CuWO3F2 [P21/m], at 4 GPa / HSE06 / theoretical energy band gap 4.28 eV
CrBiCl6 [C2], all spins aligned parallel / SOGGA / magnetic moment 0.38 μB per atom
FeIr3Ni2 [Cmmm], on the lattice of FeCo3Ni2 / r²SCAN / magnetic moment 0.53 μB per atom
AlB2-type MgB2 [P6/mmm] / PBEsol / bulk modulus B_0 151 GPa [lab value: bulk modulus = 143.9 GPa (ceramic, resonant ultrasound spectroscopy)]
W [Cccm] / HSE06 / electronic density of states near the Fermi level (within about 0.2 eV) 0.723 states/eV per atom
Cu4Ni3Co [P-4m2] / PBEsol / electronic density of states near the Fermi level (within about 0.2 eV) 1.124 states/eV per atom / spin polarization near the Fermi level -64.91 % / largest on-site spin moment 1.569 μ_B / spin-orbit-induced magnetic anisotropy energy (positive for an easy axis) -0.026 meV per atom / K_MCA (> 0 for an easy axis) -0.390 MJ/m³ / μ_orb of the most magnetic element 0.105 μ_B
Nb2Mg3O8 [C2/m] / PBEsol / lowest zone-center optical phonon frequency (negative if imaginary) 119.2 cm^-1 / ⟨ε_∞⟩ 3.652 / onset energy of strong light absorption (abs. coeff. 10/μm) 4.862 eV / reflectance R at λ = 589 nm 13.08 % / 589 nm refractive index 2.133 / extinction coefficient at 589 nm 0.000
wurtzite indium(III) antimonide, shear strain of +2.25% between the [11-20] and [0001] directions / HSE06 / theoretical lowest direct band-gap energy E_dir 0.317 eV [lab value: unstrained InSb (sphalerite, F-43m): band gap = 0.17 eV (300 K, direct)]